According to r2SCAN+SOC, a (100)-oriented surface of Pd5Sn (No. 12) (12.4 Å thick) (remark: doubtful: it includes the strain energy of another functional's geometry) has an E_surf of 1.60 J/m^2.
According to DFT (PBEsol), Y3CuSiS7 (P63) has a heat of formation of -1.62 eV/atom.
At the r2SCAN meta-GGA level, a (11-20)-oriented surface of 1T-palladium diselenide (9.4 Å thick) shows an average nearest-neighbor distance of 2.444 Å, a film thickness measured between the outermost atomic centers of 7.083 Å and a smallest interatomic separation of 2.409 Å.
At the r2SCAN+D3(BJ) level, InSb3SeSTe4 (No. 6) (remark: doubtful) shows an effective mass of electrons of 0.30 m₀.
At the r2SCAN meta-GGA level, a (010)-oriented surface of Sr2PtZn (No. 11) (6.6 Å thick) shows an E_surf of 0.68 J/m^2.
According to SevenNet-l3i5 (machine-learned potential), a neutral zinc-on-copper antisite (ZnCu) (13-fold site) in Cu7Zn2 (No. 189) (in the zinc-rich limit, using a cell of 27 atoms) has a formation energy E_f of -0.17 eV.
At the BEEF-vdW level, a (101) surface slab of Mg2Pt4Pd2B (t_film ≈ 9 Å, surface ∥ parent {111}_cubic, outermost Mg → Hg) (remark: doubtful) shows a N(E) within ~0.2 eV of EF of 0.518 states/eV per atom.
According to GAM, Si substituting for Ga in Y2Co4GaGe3 (P-4m2) (1 in 4) has a N(E) within ~0.4 eV of EF of 0.809 states/eV per atom.
According to DFT-LDA, SrAu3Ga (No. 129) has a N(E) within ~0.4 eV of EF of 0.338 states/eV per atom.
At the DFT (PBEsol) level, A15 Nb3Pt shows an average volume per atom of 16.8 Å³ per atom. In the lab, it shows a volume of 16.96 Å³/atom (diffraction).
According to rVV10, a neutral sulfur-on-selenium antisite (SSe) (site 3 of 3) in Pt3TeS2Se3 (No. 8) (supercell of 27 atoms) has a N(E) within ~0.4 eV of EF of 0.277 states/eV per atom.
According to PET-OMat-S (machine-learned potential), Cs2KI3 (P-3m1) (remark: without LO-TO splitting) has a highest phonon wavenumber at q = 0 (without LO–TO splitting) of 101 cm-1.
At the HSE06 hybrid DFT level, a (110)-oriented surface of Rh4Pt5Zn (No. 123) (7.7 Å thick) shows a work function φ of 5.41 eV.
At the DFT (PBEsol) level, Pb7Se6Te (No. 12) shows a minimum optical phonon frequency ω_min at the Γ point (imaginary modes negative) of 27.74 cm-1.
According to HSE06 hybrid DFT, Mo3Cr (No. 123) has a computed E_gap of 0.00 eV.
At the r2SCAN meta-GGA level, a (100) surface slab of Sc2Pt2Ga (~8 Å thick, indexed on the ordered crystal's axes, outermost Ga replaced by Al) shows a work function φ of 4.24 eV.
At the r2SCAN+rVV10 level, Hf2CrSi2 (No. 127) shows a N(E) within ~0.4 eV of EF of 0.451 states/eV per atom.
According to HSE06 hybrid DFT, a (10-10)-oriented surface of Fe3As (No. 194) (8.7 Å thick) (remark: doubtful) has a work function φ of 4.59 eV.
At the PBEsol+DMFT level, Y2CrMnO6 (No. 14) (remark: not the ground state) shows a max. long-lived d moment (PM state) of 3.845 μB and an instantaneous d-shell moment (maximum over sites) of 3.927 μB.
At the SevenNet-0 (machine-learned potential) level, ruthenium replacing iron (RuFe) in Fe2B (diiron boride) (No. 140) (sublattice concentration 1/16) shows an energy of substitution of 0.50 eV.
According to HSE06 hybrid DFT, a (100)-oriented surface of ZrFe4Si2 (No. 136) (6.8 Å thick) has a computed E_gap of 0.00 eV.
At the r2SCAN+D3(BJ) level, a neutral interstitial hydrogen atom (H_{i}) in IrPdSi (No. 216) (supercell of 48 atoms) shows a N(E) within ~0.4 eV of EF of 0.319 states/eV per atom.
According to DFT (PBEsol), RhIr2Te6 (No. 12) has a N(E) within ~0.4 eV of EF of 0.285 states/eV per atom, a polycrystalline shear modulus in the Voigt-Reuss-Hill approximation of 49.52 GPa, an E_Hill of 126.9 GPa and a Poisson's ratio (Hill) of 0.281.
At the M06-SX level, beryllium replacing nickel (BeNi) in wolframite-type nickel molybdate (sublattice concentration 1/4) (remark: not the ground state) shows a computed largest energy gap near the Fermi level of 3.885 eV, a computed energy separation between the highest filled and lowest empty states of 3.885 eV, a net spin magnetization integrated over the cell of 6 μB and a largest local magnetic moment (spin contribution) of 1.763 μB. As measured, undoped NiMoO4 (P2/c) has a band gap of 1.7 eV (polycrystal, 295 K, optical reflectance edge).